According to DFT (r2SCAN), Al2Ca6Sb (Immm, #71) has a V/N of 32.0 Å3/atom.

According to r2SCAN+U, MnP2O7 (P21/c, #14) has a V/N of 11.6 Å3/atom.

At the DFT (r2SCAN) level, AuAgCaSi2 (I-4m2, #119) shows a V/N of 18.9 Å3/atom.

According to DFT (r2SCAN), V8C3N2 (C2/m) has a V/N of 10.2 Å3/atom.

According to r2SCAN+rVV10, AgInS2 (Pmn21) has a V/N of 24.5 Å3/atom. In experiments on AgInS2 (R-3m), the volume is 19.76 Å³/atom (diffraction).

At the r2SCAN+U level, Bi2CoTiO6 (R3) shows a V/N of 12.7 Å3/atom.

At the DFT (r2SCAN) level, IrSc3 (Pnma, #62) shows a V/N of 21.4 Å3/atom.

According to DFT (r2SCAN), Ga3La2Ge (Fmmm, #69) has a V/N of 23.5 Å3/atom.

According to r2SCAN+U, MoWPuNaO8 (I-4, #82) has a V/N of 13.3 Å3/atom.

At the r2SCAN+U level, PuCs3Br6 (P21/c, #14) shows a V/N of 45.5 Å3/atom.

At the r2SCAN+rVV10 level, ordered Ba0.25Sr0.75I2 (R-3m, #166) shows a V/N of 46.8 Å3/atom.

At the r2SCAN+U+rVV10 level, CrGe2F6 (C2/c) shows a V/N of 14.1 Å3/atom.

At the r2SCAN+rVV10 level, IrY7Br12 (R-3, #148) shows a V/N of 31.1 Å3/atom.

According to r2SCAN+rVV10, VNp2K2S6 (C2/m, #12) has a V/N of 26.2 Å3/atom.

According to DFT (r2SCAN), GaCoLa2 (Cmcm, #63) has a V/N of 24.9 Å3/atom.

According to r2SCAN+rVV10, PaBi3Na3Se8 (R-3m, #166) has a V/N of 28.1 Å3/atom.

At the r2SCAN+U level, Cs2KVOF5 (I4mm) shows a V/N of 18.3 Å3/atom.

At the DFT (r2SCAN) level, Ir2Ba2As2N (P-1, #2) shows a V/N of 22.5 Å3/atom.

At the DFT (r2SCAN) level, Bi2YO4Se (P4/mmm, #123) shows a V/N of 17.1 Å3/atom.

According to DFT (r2SCAN), FrLuF4 (C2/c) has a V/N of 22.1 Å3/atom.

According to r2SCAN+U, Cr3RbF9 (P6/mmm, #191) has a V/N of 14.3 Å3/atom.

According to DFT (r2SCAN), InV4C2P (P-6m2, #187) has a V/N of 12.1 Å3/atom.

According to r2SCAN+U+rVV10, Fe3Cl8 (C2/m, #12) has a V/N of 25.2 Å3/atom.

According to r2SCAN+rVV10, TaSe2I2 (C2/m, #12) has a V/N of 30.1 Å3/atom.

At the DFT (r2SCAN) level, Ca12MgPd5 (Immm) shows a V/N of 29.6 Å3/atom.

At the DFT (r2SCAN) level, Ag3ZrHf (P4/nmm, #129) shows a V/N of 19.1 Å3/atom.

At the r2SCAN+rVV10 level, RhCs3Br6 (C2/m, #12) shows a V/N of 37.6 Å3/atom.

At the r2SCAN+U level, Fe(NH3)2PO4 (Pnma) shows a V/N of 8.8 Å3/atom.

According to r2SCAN+rVV10, GeNTe (C2/m, #12) has a V/N of 27.1 Å3/atom.

At the DFT (r2SCAN) level, Ag2PS3 (P212121) shows a V/N of 20.6 Å3/atom. When it is measured, the volume is 20.21 Å³/atom (diffraction).

According to DFT (r2SCAN), Pt3SrSi (C2/m, #12) has a V/N of 18.4 Å3/atom.

At the r2SCAN+rVV10 level, C13H12N2O5 (P-1, #2) shows a V/N of 9.1 Å3/atom.